{"formula": "RuIrSi4", "sg": "R-3m, #166", "case": "in the unit cell of RuCoSi4", "xc": "PBEsol", "mean density of states in a window of roughly ±0.2 eV centred on EF [states/eV per atom]": 0.393}
{"formula": "β-tin", "sg": "I41/amd, #141", "case": "(001) plane strained biaxially by +1.5%", "xc": "TPSS", "volume [Å^3/atom]": 28, "experiment": "unstrained Sn (I41/amd): volume 27.06 Å³/atom (298 K, diffraction)"}
{"formula": "kesterite Ag2ZnSiSe4", "case": "+2% [100] uniaxial strain", "xc": "PBE", "calculated Eg [eV]": 0.7}
{"formula": "anatase TiO2", "sg": "I41/amd", "xc": "rev-vdW-DF2", "remark": "doubtful: the differences between the cells may be largely numerical noise or rounding; without LO-TO splitting", "top zone-centre optical mode [1/cm]": 625, "experiment": "highest zone-centre phonon 639 cm⁻¹ (anatase, powder, Raman)"}